DFT results

Task: estimate the r²SCAN+rVV10 result for the (10-1) surface of TaOI2Cl (C2/m).
Answer: surface energy 0.1 J/m²

Task: estimate the r²SCAN+rVV10 result for orthorhombic Sn₂IrO₆ (Pbcn, #60).
Answer: largest atomic moment 0.41 μB, magnetisation 0.00 T and lead of parallel spins over the best other order -16 meV per magnetic atom

Q: What does HSE06 give for triclinic BaV₂O₂F₈ (P-1, #2)?
A: The volume is 17 Å³ per atom.

Q: What does r²SCAN+rVV10 give for triclinic PdGeSb₂S₆ (P-1, #2)?
A: The volume is 25 Å³ per atom.

Q: What does HSE06 give for rhombohedral Cs₂SrCdI₆ (R3, #146)?
A: The calculated band gap is 3.5 eV.

Task: estimate the anisotropic Eliashberg theory in r²SCAN result for orthorhombic ruthenium diboride (Pmmn, #59).
Answer: superconducting temperature by anisotropic Eliashberg theory in r2SCAN 1.3 K
As measured, it has a superconducting temperature of 1.5 K (by magnetic susceptibility, on a polycrystal).

Q: What does r²SCAN+rVV10 give for monoclinic GeSbAsSe₅ (P2₁, #4)?
A: The formation energy is -0.2 eV per atom.

Task: estimate the r2SCAN result for cubic CsPaSe₃ (Pm-3m, #221).
Answer: Debye mean of the sound speeds 2.42 km/s, highest sound speed in any direction 4.70 km/s, lowest sound speed in any direction 1.79 km/s, acoustic impedance of a polycrystal 23.9 MRayl and least lattice thermal conductivity at 300 K by Cahill's model 0.44 W/(m K)

Task: estimate the r2SCAN result for monoclinic PdTiMoO₆ (C2/c, #15).
Answer: density 4.94 g/cm³ and cohesive energy 5.52 eV/atom

Q: What does r²SCAN+rVV10 give for tetragonal AgBi₂GaO₅ (P4/nmm, #129)?
A: The magnetic moment is 0.0 μB per atom.

Q: What does r2SCAN give for CrGe4 (P-3m1)?
A: The largest atomic moment is 2.40 μB, the magnetisation is 0.00 T and the size of the spin polarisation at Fermi level is 0.00 %.

Q: What does r²SCAN+rVV10 give for Mn2VS4 (Pnma) (remark: the magnetic order is undecided)?
A: The largest atomic moment is 4.19 μB, the magnetisation is 0.52 T, the size of the spin polarisation at Fermi level is 100 % and the lead of parallel spins over the best other order is -29 meV per magnetic atom.

Task: estimate the r2SCAN result for tetragonal Hf₅Ti₂B₂ (I4/mmm, #139).
Answer: calculated band gap 0.0 eV

Q: What does r2SCAN give for FeIn2Si (Cmcm)?
A: The density is 6.29 g/cm³, the energy above competing phases is 291 meV/atom, the cohesive energy is 3.38 eV/atom and the states at Fermi level is 0.36 per eV per atom.

Task: estimate the r²SCAN+rVV10 result for tetragonal magnesium telluride (P4/nmm, #129).
Answer: relative energy of the rock-salt form -60 meV per atom

Task: estimate the r²SCAN+rVV10 result for monoclinic BiVSiO₆ (Pc, #7).
Answer: volume 13 Å³ per atom